monoclinic W3La2O12 in C2/c
functional: HSE06
unit-cell parameter a: 7.936 Å
unit-cell edge length b: 11.90 Å
cell length c: 11.72 Å
conventional-cell β: 109.5 degrees
expt.: a = 7.871, b = 11.828, c = 11.643 Å (powder XRD, on the paper's own axes)

monoclinic LaSr2SbO6 in P21/c, neutral La antisite on the Sr site (La_Sr), 40-atom cell, from the pure elements
functional: r²SCAN+rVV10
energy of formation: 0.66 eV

monoclinic Sc6BSe5 in C2/m
functional: r2SCAN
unit-cell parameter a: 6.618 Å
unit-cell edge length b: 11.45 Å
cell length c: 6.596 Å

orthorhombic Sn2OFBr in Cmme
functional: HISS
calculated E_gap: 2.81 eV

rhombohedral Zn6NiIrBa2 in R-3m, (11-20) slab, 13.2 Å film
functional: LDA
calculated E_gap: 0.00 eV

monoclinic RuSeTe in P21/c
functional: PBEsol
hole effective mass (harmonic mean over directions): 0.525 m₀
arithmetic mean of the Voigt and Reuss shear moduli: 78.95 GPa
Young's modulus E in the Hill approximation: 198.0 GPa
Poisson's ratio (Voigt–Reuss–Hill average): 0.254
aggregate compressional wave velocity V_P: 5.328 km s⁻¹

tetragonal Mn2CrSi in P4/mmm, neutral Cr-site vacancy (V_Cr), 32-atom cell
functional: PBEsol+DMFT
maximum PM-phase persistent d-shell moment: 0.771 μB
largest instantaneous d-electron local moment: 2.093 μB

tetragonal ordered LaP0.5As0.5 in P4/mmm, (110) slab, 9.1 Å film
functional: HSE06
remark: doubtful: this k-mesh is coarse for a metal
electron affinity: 3.70 eV

kyanite (Al2SiO5) in P-1, Ag substituting for Al (site 4 of 4), 1 in 8
functional: r2SCAN
ΔE_sub: 9.82 eV

cubic ZnIr2Hf in Fm-3m, (110) slab, 4.4 Å film
functional: optB86b-vdW
remark: doubtful
near-Fermi-level density of states (DOS, window half-width ≈ 0.2 eV): 0.549 states/eV per atom

Y6Si2SbTe3 in P-1, In substituting for Si, 1 in 6
functional: r2SCAN
ΔE_sub: 1.35 eV

trigonal PtHf2S4Se2 in P3m1, neutral S-site vacancy (V_S) (site 4 of 4), 36-atom cell, from the pure elements
functional: r²SCAN+D3(BJ)
energy of formation: 4.69 eV

Ca2NCl in P63/mmc, (11-20) surface, 7.2 Å film
functional: r²SCAN+D3(BJ)
remark: doubtful: it includes the strain energy of another functional's geometry
surface energy: 1.15 J/m2

Y2Sc5InN8 in P4/mmm, neutral Sc vacancy (site 1 of 2), 32-atom cell
functional: optB86b-vdW
remark: doubtful: the moment doesn't fit the electron count, so bands are partly filled on this k-mesh
total spin magnetic moment of the cell: 0.766 μB
highest spin moment of any atom: 0.082 μB

tetragonal Bi4ZnRh in P4/mmm
functional: r2SCAN
unit-cell parameter a: 4.791 Å
cell length c: 6.962 Å
volumetric mass density: 10.44 g/cm³
mean nearest-neighbour distance: 2.925 Å
Zn–neighbour distance averaged over the 8 closest atoms: 3.017 Å

hexagonal CoNbP in P-62m, (10-10) slab, 5.2 Å film
functional: HSE06
remark: doubtful: it includes the strain energy of another functional's geometry
surface energy: 2.87 J/m2

cubic SnInAu in F-43m, Zn-for-In substitution (Zn_In), 1 in 8
functional: SG4
remark: doubtful: it includes the strain energy of another functional's geometry
ΔE_sub: 0.13 eV

trigonal Zn3Cd3Se5Te in P3m1
functional: MS1
calculated largest spacing between adjacent energy levels near the Fermi level: 0.781 eV
calculated electronic gap between occupied and empty levels: 0.781 eV

La3Au8Al3 in P-1, neutral Al vacancy (5-fold site), 28-atom cell, from the pure elements
functional: r2SCAN
energy of formation: 1.67 eV

monoclinic ordered In0.6Al0.4P in C2/m, (100) slab, 16.2 Å film
functional: LDA
remark: doubtful
near-Fermi-level density of states (DOS, window half-width ≈ 0.2 eV): 0.303 states/eV per atom

tetragonal TaCaNO2 in I4/mcm, (100) slab, 10.9 Å film
functional: PBEsol
surface energy: 1.24 J/m2

orthorhombic ZrAg3KSe2S2 in Cmm2
functional: LDA
E_f: -0.78 eV per atom

BaCuSF, (100) film, about 8 Å thick
functional: N12-SX
ionization potential: 4.01 eV

hexagonal PdHfAs in P-62m, (10-10) slab, 5.7 Å film
functional: SevenNet-0 (machine-learned potential)
surface energy: 1.15 J/m2

CuHg2GaS4 in I-4, In substituting for Hg (site 1 of 2), 1 in 8
functional: r2SCAN
ΔE_sub: -0.27 eV

monoclinic Zn2Au2LaLi in C2/m
functional: PBEsol
Debye temperature (elastic): 184.8 K

orthorhombic MnTlCl3 in Pnma, (010) slab, 3.8 Å film
functional: r2SCAN
magnetization M: 1.00 Bohr magnetons per atom

tetragonal PdPt4MnAs in P4/mmm
functional: r2SCAN
near-Fermi-level density of states (DOS, window half-width ≈ 0.4 eV): 0.371 states/eV per atom
spin polarization around the Fermi energy: 22.55 %
highest spin moment of any atom: 4.285 μB

SrLaAgS2Te in Cmcm, neutral S-on-Ag antisite, 36-atom cell, from the pure elements
functional: vdW-DF-C09
remark: doubtful: it includes the strain energy of another functional's geometry
energy of formation: 1.10 eV

orthorhombic WMnO4 in Cmcm, neutral O-site vacancy (V_O) (3-fold site), 36-atom cell
functional: r2SCAN
remark: not the ground state
total spin magnetic moment of the cell: 30 μB
highest spin moment of any atom: 4.330 μB

monoclinic CoSI in C2/m
functional: r²SCAN+rVV10
mean interlayer distance: 6.077 Å

rhombohedral BiScSr2O6 in R-3, Lu-for-Sr substitution (Lu_Sr), 1 in 8
functional: r2SCAN
unit-cell parameter a: 5.818 Å
cell length c: 14.26 Å
average distance from the impurity site to the 3 nearest atoms: 2.288 Å
relative variation of the volume per atom: 0.707 %